Formula; Symmetry; System; experiment; Theory; Remark; Result
CaHfPt2; Amm2; -; -; PET-OMAD-S (machine-learned potential); -; lowest optical phonon at the zone centre (negative if imaginary) 78.62 cm⁻¹
ZrPt2Se6; P-3m1; -2.4% biaxial strain in the (0001) plane; -; rev-vdW-DF2; -; volume 21.8 Å³ per atom
LuY; P-6m2; -; -; SevenNet-l3i5 (machine-learned potential); -; formation energy 0.01 eV per atom
CdInAlO4; R3m; strained +6.75% in shear between [11-20] and [0001]; -; PET-OMat-S+D3(BJ) (machine-learned potential); -; "energy relative to the unstrained cell 4.087 meV/atom; shear stress 1.552 GPa"
LaPd2Ga3; P6/mmm; -; -; DFT-PBEsol; without LO-TO splitting; highest zone-center phonon frequency 246 cm⁻¹
4H-ZnS; P63mc; +0.75% biaxial strain in the (0001) plane; unstrained ZnS (4-layer polytype, P63mc): volume = 19.81 Å³/atom (diffraction); DFT (LDA); -; volume 18.9 Å³ per atom
Ba2BiTaO6; R-3; +1% isotropic strain within the (0001) plane; Ba2BiTaO6 (R-3): band gap = 3.2 eV (film, 40 nm, optical absorption); DFT-PBE; -; calculated band gap 2.54 eV
MgTe (magnesium telluride); P63/mmc; -; MgTe (phase not stated): formation enthalpy = -209.3 kJ/mol (298.15 K); DFT (LDA); -; formation energy -0.78 eV per atom
PbMoO5; Amm2; -; -; DFT-r2SCAN; doubtful: it includes the strain energy of another functional's geometry; formation energy -1.44 eV per atom
GaSb3Se2Te4; Pm; -; -; PBE+D3(BJ); -; formation energy -0.18 eV per atom
TiSiC2; P3m1; +1.5% uniaxial strain along [1-100]; -; DFT-PBE; -; calculated band gap 1.08 eV
TaVN2; Pmm2; -; -; DFT-PBEsol; -; elastic Debye temperature 735.7 K
RhIrO4; Cmmm; -2% isotropic strain within the (100) plane; -; DFT-PBE; -; volume 10.5 Å³ per atom
CrFeCo4Ge2; R-3m; +2% isotropic strain within the (0001) plane; -; DFT-PBEsol; -; strain normal to the (0001) plane -1.109 %
ordered AlAs0.5Sb0.5; R3m; +2.4% isotropic strain within the (10-10) plane; -; MACE-MPA-0+D3(BJ) (machine-learned potential); -; volume 26.2 Å³ per atom
ordered Ba0.5Sr0.5TiO3; I4mm; under uniaxial strain of +4.5% in the [100] direction; -; LDA+U; -; mean electron effective mass 0.65 electron masses
BiSeCl (bismuth selenochloride); Pnma; -; -; DFT-r2SCAN; -; calculated band gap 1.82 eV
beta-Si3N4; P63/m; +2.25% biaxial strain in the (0001) plane, other dimensions held; Si3N4 (amorphous): electron mass = 0.5 m_e (film, approximate value); GFN1-xTB (tight binding); -; mean electron effective mass 1.25 electron masses
Li2Ta2P3Cl3; Amm2; -; -; MACE-MPA-0 (machine-learned potential); doubtful: it relaxed to a cell whose proportions differ from the given one's by over 8%; "shear modulus (Hill average) 11.97 GPa; Young's modulus (Hill average) 33.31 GPa"
Na3Fe3GeO8; P2/m; -; -; SevenNet-l3i5 (machine-learned potential); -; volume 11.6 Å³ per atom
La5Pb3; P63/mcm; +1.2% biaxial strain in the (0001) plane; -; DFT-r2SCAN; -; strain normal to the (0001) plane -1.061 %
ordered Si0.5Ge0.5; P-6m2; -; -; DFT-PBEsol; -; calculated smallest direct gap 0.439 eV
lonsdaleite (C); P63/mmc; -3% biaxial strain in the (10-10) plane; unstrained C (diamond, Fd-3m): band gap = 5.47 eV (300 K); DFT-PBE; -; calculated band gap 3.07 eV
ThBi2; P4/nmm; -; -; DFT (LDA); doubtful: it includes the strain energy of another functional's geometry; formation energy -0.56 eV per atom
PtNiGeSi; P21/m; -; -; AM05; -; volume 14.1 Å³ per atom
VNbAl6; C2/m; under 8 GPa; -; vdW-DF; doubtful; density of states within about 0.2 eV of the Fermi level 0.152 states/eV per atom
MoN; P63/mmc; -2.4% biaxial strain in the (0001) plane; unstrained MoN (hexagonal): density = 9.18 g/cm³ (theoretical density); DFT-r2SCAN; -; "lattice constant a 2.777 Å; lattice constant c 11.55 Å; density 9.466 g/cm³; mean distance to the nearest neighbour 2.138 Å; shortest distance from Mo to its first shell of neighbours 2.118 Å; longest distance from Mo to its first shell of neighbours 2.198 Å"
B2 ScCu; Pm-3m; -; volume = 17.26 Å³/atom (diffraction); SevenNet-0 (machine-learned potential); -; volume 17.2 Å³ per atom
ordered Ca0.5Ba0.5HfO3; P4/mmm; -; -; SevenNet-l3i5+D3(BJ) (machine-learned potential); -; lowest optical phonon at the zone centre (negative if imaginary) -121.4 cm⁻¹
Co (cobalt); Fm-3m; -; bulk modulus = 187 GPa (fcc); DFT-r2SCAN; -; bulk modulus 206 GPa
tetragonal BTO; P4mm; +0.8% isotropic strain within the (100) plane; -; HSEsol; doubtful: it includes the strain energy of another functional's geometry; energy relative to the unstrained cell 1.406 meV/atom
La2Hf2O5Se2; I4/mmm; under 4 GPa; -; DFT-r2SCAN; -; calculated smallest direct gap 2.183 eV